Computed values

DFT (r2SCAN) gives RuNiNdGe₂ [P4/nmm, tetragonal] a volume per atom of 17.3 Å³/atom. hybrid DFT (HSE06) gives AlTlF₆ [R3̄, rhombohedral] a calculated bandgap energy of 5.12 eV. DFT (r2SCAN) predicts that Cu5Ga3S7 [Cm] has a volume per atom of 18.0 Å³/atom. DFT (r2SCAN) gives the (10-10) surface of ThIr2Al3 [P6/mmm] a r2SCAN molecular adsorption energy of CH₄ of -0.15 eV and an E_ads(dissociated CH₄, adjacent fragments, r2SCAN) of -0.67 eV. Our DFT code (PBEsol) gives Si: silicon with 1 B, 1 P and 1 H added, and 1 Si removed, in charge state +1, structure 9fe900 an E_rel (start = 0) of -0.58 eV. DFT (r2SCAN) gives the AlAu₆V₂C (001) surface [P2/m, monoclinic] a surface energy of 0.84 J/m2. Our DFT code (r²SCAN) predicts that ZnTe with P impurities at 10^16.75 cm⁻³, grown at 700 °C under conditions corresponding to 0.2 on a scale from anion-poor (0) to anion-rich (1) (remark: an upper limit) has a base-10 logarithm of the compensating charge per cubic centimeter of 12. DFT (r2SCAN) predicts that beta-CsCl has an ε_elec from r2SCAN of 2.37. Measurements on CsCl (Pm-3m) find an electronic permittivity of 2.6 (square of refractive index). r²SCAN+rVV10 gives Zr₁₂P₁₃Se₁₁ [Pmm2, orthorhombic] a ΔE_f of -1.27 eV per atom. DFT (PBE) gives the (201) surface of Ca2Au2Pb [P4/mbm] a surface energy of 0.59 J/m2. DFT (r2SCAN) gives Ta₂Sr₂O₇ [Fd3̄m, cubic] a ρ_calc of 7.16 g/cm³, an energy above the convex hull of competing phases of 56 meV per atom and a cohesive energy of 6.85 eV per atom. DFT (r2SCAN) gives PbThLaSb [Pmm2, orthorhombic] a volume per atom of 34.5 Å³/atom. VASP (PBE, half hole) predicts that the H₃CO-Si-O-Si-CH₃ surface dimer (ε = +1.5%) has a core-level shift (CLS) of O 1s of 0.10 eV and a Si 2p chemical shift for the right-hand atom of 1.11 eV. vdW-DF-cx gives the (001) surface of Na2SnO2 [C2/m] a surface energy of 0.30 J/m2. VASP (PBEsol) predicts that a crystal of CuInSe₂ grown at anion share 1, copper share 1 and a temperature of 550 °C, with zinc doping of 10^20.7 per cm³ has a decimal logarithm of the hole number density per cubic centimetre of 20.84, an acceptor energy level of 0.0386 eV and a chemical-potential supersaturation of -0.139 eV. DFT (r2SCAN) gives Bi₄Cu₃Mg₄ [P4̄m2, tetragonal] a ρ_calc of 7.48 g/cm³, a cohesive energy of 2.68 eV per atom and a total density of states (TDOS) at E_F of 0.187 per eV per atom. Our DFT code (PBE) predicts that CoSi₂-contacted silicon with a type-B interface and 1/3 B occupancy of plane 0 at a doping level of 3×10²⁰/cm³ has an ideal work of adhesion of 2.88 J/m2, a penetration of E_F into the bands of the slab of 0.00 eV, a log10 of the n-type contact resistance-area product of -8.87 Ω cm² and a log10 specific contact resistivity, p-type of -9.07 Ω cm². PET-OMat, on slabs that it relaxed and DFT didn't predicts that GdOBr [P6̄m2, hexagonal] (face: (0 0 1)) has a weighted surface energy of the Wulff shape (slabs relaxed by MLIP only) of 0.25 J/m2, an A_hkl/A_total of the dominant {hkl} form in the Wulff construction (MLIP-only slab relaxation) of 61 %, a flatness of the equilibrium crystal shape from slabs relaxed only with a machine-learned interatomic potential of 4.23, an equilibrium crystal shape (ECS) elongation from MLIP-only slab relaxations of 1, an equilibrium morphology sphericity from slabs optimized solely with a machine learning force field of 0.68 and a percentage of {001} faces in the equilibrium morphology by area, from slabs optimized solely with a machine-learning force field of 61 %. DFT (r2SCAN) predicts that HfPbO₃ [R3c, rhombohedral] has a ρ_calc of 10.11 g/cm³, an energy above the convex hull of competing phases of 18 meV per atom and a cohesive energy of 6.30 eV per atom. DFT (r2SCAN) gives cubic perovskite MgRbCl₃ a stabilisation energy of the self-trapped hole relative to the delocalised hole of 0.82 eV, a depth of the in-gap state of the self-trapped hole of 2.72 eV and an activation energy for hole hopping of 0.26 eV. DFT (r2SCAN) predicts that In2O3: In2O3 with 2 F and 1 H added, in charge state −1, structure 46a398 has an E_rel (start = 0) of -0.72 eV. HSE (33% exact exchange) defect energies in mass action predicts that CuI with 20% CuBr, doped with 10^16.5 cm⁻³ Li, grown at 200 °C with anion share 0.9 has a decimal logarithm of the hole number density per cubic centimetre of 20.23. r²SCAN+rVV10 predicts that LaTeCl [Pnma] has a volume per atom of 28.2 Å³/atom. hybrid DFT (HSE06) predicts that CaSr₂TeO₆ [I4/m, tetragonal] has a calculated bandgap energy of 5.42 eV. In experiments on CaSr2TeO6 (monoclinic double perovskite, P21/c), the band gap is 3.75 eV (ceramic, UV-vis diffuse reflectance). r²SCAN+rVV10 predicts that the SnNiLaH (101) surface [Pnma, orthorhombic] (NSP calculation) has a surface energy of 1.20 J/m2. RPBE gives the Cu₂ZrSi₂ (112) surface [I4/mmm, tetragonal] a H adsorption energy (RPBE) of -0.35 eV. DFT (r2SCAN) gives a neutral O vacancy in CaZnGa2O5 [Cmcm] (O-rich) an E_form of 5.29 eV. hybrid DFT (HSE06) predicts that ilmenite-type MgGeO₃ [R3̄, rhombohedral] has a calculated smallest direct band-gap energy E_g,dir of 6.08 eV. Measurements on MgGeO3 (Pbca) find an optical gap of 5.68 eV (polycrystal, 295 K, diffuse reflectance). r²SCAN+rVV10 predicts that hexagonal GaInO₃ [P6₃/mmc, hexagonal] has a calculated bandgap energy of 2.23 eV. Measurements on GaInO3 (β-Ga2O3 type, C2/m) find a band gap of 3.3 eV (approximate). r²SCAN+rVV10 gives InBaGeH [P3m1, trigonal] a ρ_calc of 5.62 g/cm³, an energy above the convex hull of competing phases of 46 meV per atom, a cohesive energy of 3.36 eV per atom and a total density of states (TDOS) at E_F of 0.02 per eV per atom. DFT (r2SCAN) predicts that GdCs₅O₄ [Pbca, orthorhombic] has a volume per atom of 28.9 Å³/atom. r²SCAN+rVV10 predicts that BiCaCs [P4/nmm, tetragonal] has a ρ_calc of 4.76 g/cm³, an energy above the convex hull of competing phases of -99 meV per atom and a cohesive energy of 2.77 eV per atom.